Zn4PTe2Br (Pmm2, No. 25); PBE; calculated energy gap: 0.82 eV
SiGe (R-3m), +0.5% biaxial strain in the (0001) plane; GLLB-SC; calculated energy gap: 0.78 eV [measured: Si0.5Ge0.5 (alloy, amorphous): optical gap = 1.43 eV (film, hydrogenated a-Si,Ge:H, about 50 at.% Ge, magnetron sputtered, Tauc plot)]
Ti2Ga (P6_3/mmc, No. 194); r2SCAN; calculated energy gap: 0.00 eV
WV6N7 (R-3, No. 148); rev-vdW-DF2; calculated energy gap: 0.00 eV
PdSe2 (Pa-3), +0.8% biaxial strain in the (111) plane; r2SCAN+rVV10; calculated energy gap: 0.00 eV [measured: unstrained PdSe2 (layered pentagonal, Pbca): band gap = 0.5 eV (optical transmission and reflection)]
Mg7PbSe6Te2 (Amm2, No. 38), uniaxially strained by +2.4% along [001], zero transverse strain; HSE06@PBE; calculated energy gap: 2.42 eV
Pd2Ni6Ge7Si (Pm, No. 6); rSCAN; calculated energy gap: 0.00 eV
spinel MgLu2S4; HSE06@PBE; calculated energy gap: 2.94 eV